Mo2Si10W3 in No. 12 by PET-OMAD-S (machine-learned potential) => Hill-averaged shear modulus GH 164.2 GPa, Young's modulus (Voigt–Reuss–Hill average) 390.5 GPa, Voigt-Reuss-Hill Poisson ratio ν_VRH 0.189
LiCl, (10-10) film, about 14 Å thick, with F for the outermost Cl by DFT (PBE) => CBM depth below vacuum 1.3 eV
TaMoIr2Si2 in Pmc21 by DFT (PBE) (remark: doubtful) => ΔHf -0.7 eV per atom
cubic SeZn(110) surface, 15.9-Å-thick slab by HSE06@PBE => CBM depth below vacuum 3.7 eV; vs measured: electron affinity = 4.12 eV ((110) face, photoemission ionisation energy minus band gap)
Mo2Se3Te in No. 31 by HSE06 hybrid DFT => calculated maximum bandgap in the neighbourhood of the Fermi energy 1.172 eV, calculated energy gap between occupied and unoccupied states 1.172 eV; vs measured: Mo2Se3Te (alloy, P63/mmc): optical gap = 1.42 eV (1 layer, photoluminescence peak)
AsBGaSb in No. 160, neutral arsenic-on-antimony antisite (As(Sb)), calculated in a cell of 28 atoms by HSE06@PBE => calculated maximum bandgap in the neighbourhood of the Fermi energy 1.299 eV, calculated energy gap between occupied and unoccupied states 1.299 eV
Hf3Si3P8 in C2, neutral P-on-Si antisite (4-fold site), 28-atom cell, from the pure elements by SCAN (remark: doubtful: it includes the strain energy of another functional's geometry) => formation energy E_f 0.4 eV
GaInPSb in No. 156, neutral vacant gallium site (Va(Ga)) (site 3 of 3), calculated in a cell of 36 atoms by DFT (PBE) => average displacement of first-nearest-neighbor atoms away from the defect site 0.090 angstrom, largest host-atom relaxation distance 0.405 angstrom
BaPbAlTaO6 in F-43m by r2SCAN meta-GGA => bulk modulus K 185 GPa
β-LiPb in Pm-3m, (110) surface, 9.9 Å film by DFT (PBEsol) => E_surf 0.5 J/m^2
STeW in No. 160 by PBE+D3(BJ) => cell length a 3.327 angstrom, c-axis lattice parameter 19.31 angstrom, calculated density 9.246 g/cc, mean nearest-neighbor separation 2.523 angstrom, average spacing between adjacent layers 6.437 angstrom
Hg3Li(0001) surface in No. 194, 4.7-Å-thick slab by DFT-LDA => work function 4.2 eV
zinc-blende SiGe in F-43m, (110) surface, 6.0 Å film, hydrogen-capped by HSE06@PBE => calculated minimum direct band gap 2.172 eV
B1 NZr(110) surface, 11.4-Å-thick slab by PW91 => D(E) averaged from about 0.2 eV below to about 0.2 eV above EF 0.426 states/eV per atom
Hf3S4Se2 in No. 12 by PET-OMat-S+D3(BJ) (machine-learned potential) => bulk modulus K 40 GPa
OsSi in No. 146, neutral silicon-on-osmium antisite (Si(Os)) (13-fold site), Si-rich chemical potentials, 32 atoms per supercell, biaxial ε∥ = +1% in (111) by MACE-MPA-0 (machine-learned potential) => formation energy E_f 0.7 eV
awaruite (FeNi3) by WC => D(E) averaged from about 0.4 eV below to about 0.4 eV above EF 0.872 states/eV per atom, spin polarisation in the vicinity of the Fermi level -58.05 %, maximum local spin moment 2.920 Bohr magnetons; vs measured: ordered moment = 2.75 μB (for Fe, neutron diffraction)
Au6HfIn6Zr3 in No. 121 by PET-MAD-S 1.6 (machine-learned potential) => average volume per atom 20 Å3/atom
NiO2Sn, 2D sheet by DFT (PBE) => CBM depth below vacuum 4.0 eV
B2CSe in No. 160, 2D sheet, number of layers: 2 by LAK => direction-averaged hole mass mh (harmonic mean) 0.243 mₑ
NaS2Yb(11-20) surface in No. 166, 3.9-Å-thick slab by HSEsol (remark: 4f levels left out) => E_vac − E_VBM 6.5 eV
GaNiRuTi(110) surface in No. 99, 6.5-Å-thick slab by DFT (PBEsol) => D(E) averaged from about 0.2 eV below to about 0.2 eV above EF 0.490 states/eV per atom
ZrTi3Si4 in Pm, neutral Ti-on-Zr antisite, 32-atom cell, from the pure elements by DFT (PBE) => formation energy E_f 0.3 eV
Al2MgO4 in No. 160, silicon on the aluminum site (Si(Al)) (4-fold site), substitution level 1/8 by PET-OMat-S (machine-learned potential) => ΔE_sub 3.7 eV
MoSe2, 2D sheet by DFT-LDA => CBM depth below vacuum 4.2 eV
BiSbSe4Sn in No. 160, 2D sheet, number of layers: 2 by HSE06 hybrid DFT (remark: doubtful) => E_vac − E_VBM 5.7 eV
Mo3N4W in No. 164, oxygen on the nitrogen site (O(N)) (next to 6 Mo), 6.25% O doping by DFT-LDA => D(E) averaged from about 0.4 eV below to about 0.4 eV above EF 0.430 states/eV per atom
GaInSe2 in No. 6 by PBE+D3(BJ) => average volume per atom 27 Å3/atom
BaCu3O4 in No. 65, neutral vacant copper site (Va(Cu)) (site 1 of 2), 32 atoms per supercell, pure elements as reference by WC (remark: doubtful: it includes the strain energy of another functional's geometry) => formation energy E_f 0.7 eV
N2TaW in No. 25, arsenic on the nitrogen site (As(N)) (next to 6 Ta), substitution level 1/12 by DFT (PBE) => ΔE_sub 4.6 eV
Ga6N5P in No. 156, oxygen on the nitrogen site (O(N)) (site 2 of 5), substitution level 1/15 by vdW-DF-C09 => D(E) averaged from about 0.4 eV below to about 0.4 eV above EF 0.095 states/eV per atom
Ti4IrNi3Si4 in Pm, neutral Ti vacancy (next to 2 Ir, 4 Ni and 5 Si), 24-atom cell, from the pure elements by MACE-MPA-0 (machine-learned potential) => formation energy E_f 3.4 eV